At the rev-vdW-DF2 level, Ge3SSe5 [P31m, No. 157] shows a bulk modulus of 35 GPa. According to DFT-PBEsol, Os4Rh5 [I4/mmm, No. 139] (on the lattice of Os4Pt5) has a density of states within about 0.2 eV of the Fermi energy of 0.880 states/eV per atom, an arithmetic mean of the Voigt and Reuss shear moduli of 170.8 GPa, an isotropic Young's modulus in the Voigt–Reuss–Hill (VRH) scheme of 416.7 GPa, a C11 of 472.0 GPa, a C12 of 103.4 GPa and a C13 of 160.8 GPa. According to OFR2, Bi2SnTeSe4 [P1, No. 1] (remark: doubtful) has an effective mass of electrons of 0.32 m_0. At the PET-MAD-S 1.6 (machine-learned potential) level, Sn4Ge2S3Te3 [P2/m, No. 10] shows an arithmetic mean of the Voigt and Reuss shear moduli of 22.00 GPa, an isotropic Young's modulus in the Voigt–Reuss–Hill (VRH) scheme of 56.00 GPa, a Voigt-Reuss-Hill Poisson ratio ν_VRH of 0.273, a longitudinal sound speed in the polycrystalline material of 3.565 km/s, a polycrystalline shear wave velocity of 1.994 km/s and a Debye characteristic temperature from elastic data of 219.0 K. According to MACE-MPA-0 (machine-learned potential), Cd2GaBiO6 [R3] (remark: without LO-TO splitting) has a highest-frequency Γ mode without LO–TO splitting of 577 cm^-1. At the r2SCAN+rVV10 level, Ag12In3Sn [P4/mmm, No. 123] shows a ΔHf of 0.0 eV/atom. At the DFT (LDA) level, KMnCl3 [Pm-3m] (at 2 GPa) shows a net magnetization of 0.0 μB/atom. According to MACE-MPA-0 (machine-learned potential), La6Sn3O2 [I4/mmm, No. 139] (+1.6% biaxial strain in the (001) plane) has a volume per atom of 30 Å3/atom. According to DFT (LDA), Sr4Sb2S [I4/mmm, No. 139] (remark: doubtful) has an effective mass of electrons of 0.34 m_0. At the DFT (r2SCAN) level, IrAuS4 [P2/m, No. 10] shows a bulk modulus of 69 GPa. At the AM05 level, BaSrScFeO6 [F-43m, No. 216] (on the lattice of BaSrScTiO6) shows a highest spin magnetic moment among all atomic sites of 2.330 Bohr magnetons. At the r2SCAN-L level, Ga3Al3N4Sb2 [P3m1] shows a density of states within about 0.4 eV of the Fermi energy of 0.199 states/eV per atom. At the MS-B86bl level, P4Te3 [R-3m] shows a ΔHf of 0.3 eV/atom. At the DFT (r2SCAN) level, Sc3Ir2Hg3 [P-62m] (on the lattice of Sc3Ir2Ag3) shows a C33 of 173.2 GPa, a C44 of 55.68 GPa, a Voigt-Reuss-Hill Poisson ratio ν_VRH of 0.343, a longitudinal sound speed in the polycrystalline material of 4.091 km/s, a polycrystalline shear wave velocity of 2.002 km/s and a Debye characteristic temperature from elastic data of 253.8 K. According to PET-OMAD-S (machine-learned potential), RbBaP [F-43m, No. 216] has a ΔHf of -0.6 eV/atom. According to SevenNet-0 (machine-learned potential), K2ZrF4Br2 [I4/mmm, No. 139] has a ΔHf of -2.8 eV/atom. According to M06-SX, B5AlP5As [P3m1, No. 156] (-3% uniaxial strain along [11-20]) has a calculated bandgap energy of 0.0 eV. According to DFT-PBEsol, Y3GaO6 [R3, No. 146] (remark: doubtful) has a directionally averaged hole effective mass (harmonic mean) of 2.664 m_0. At the DFT (LDA) level, PdAl2 [Fm-3m, No. 225] shows a bulk modulus of 126 GPa. At the PBEsol+DMFT level, H4MnAs3NS6 [R3, No. 146] (+2.25% biaxial strain in the (0001) plane, other dimensions held) shows a long-time d-shell moment in the paramagnet (maximum over sites) of 4.821 Bohr magnetons and a largest instantaneous d-shell magnetic moment of 4.840 Bohr magnetons. At the SCAN+rVV10 level, BaLaFeTaO6 [I-4, No. 82] shows a density of states within about 0.2 eV of the Fermi energy of 0.364 states/eV per atom, a spin polarization around the Fermi energy of -100 % and a highest spin magnetic moment among all atomic sites of 3.681 Bohr magnetons. According to DFT (LDA), CuFeS2 [P-4m2, No. 115] (remark: doubtful) has a volume per atom of 15 Å3/atom. In experiments on CuFeS2 (P-4m2), the volume is 18.03 Å³/atom (diffraction). At the HSE06+D3(BJ) level, C2H8ClNOPb [P-1, No. 2] (remark: without LO-TO splitting) shows a highest-frequency Γ mode without LO–TO splitting of 3193 cm^-1. At the r2SCAN+D3(BJ) level, CaTiCl5 [C2/c, No. 15] shows a highest spin magnetic moment among all atomic sites of 0.863 Bohr magnetons. At the DFT-PBEsol level, HfFe4Al8 [I4/mmm, No. 139] (at 5 GPa) shows a unit-cell edge length a of 8.403 Å, a c-axis length of 4.871 Å, a mass per unit volume of 5.965 g/cm^3, an average distance from each atom to its closest neighbor of 2.501 Å, a shortest Al–neighbor distance in the first coordination shell of 2.445 Å and a longest Al bond length in the first coordination shell of 3.103 Å. According to MACE-MPA-0 (machine-learned potential), rocksalt ZrC [Fm-3m, No. 225] has a longitudinal sound speed in the polycrystalline material of 9.022 km/s, a polycrystalline shear wave velocity of 5.383 km/s and a Debye characteristic temperature from elastic data of 750.2 K. Measurements on ZrC (Fm-3m) find a longitudinal speed of sound of 8.24 km/s (298 K) and a Debye temperature of 649 K (calorimetric, per gram-atom basis, average or preferred value, low-temperature heat capacity). At the WC level, Hf2MnCo3 [R-3m, No. 166] shows a net magnetization of 0.4 μB/atom. According to hybrid DFT (HSE06), Pd5Li2Sb [I4/mmm, No. 139] (remark: doubtful: it includes the strain energy of another functional's geometry) has a ΔHf of -0.5 eV/atom. At the DFT-PBEsol level, CsCr5Se8 [C2/m] (at 1 GPa) shows a highest spin magnetic moment among all atomic sites of 2.945 Bohr magnetons. According to rev-vdW-DF2, VNb2Pt2S10 [P-3m1, No. 164] has a ΔHf of -0.8 eV/atom. At the vdW-DF level, PbZn4S5 [I4/mmm, No. 139] shows a density of states within about 0.2 eV of the Fermi energy of 0.093 states/eV per atom. According to DFT (r2SCAN), Sr8AgN4 [R-3m, No. 166] has a ΔHf of -0.6 eV/atom.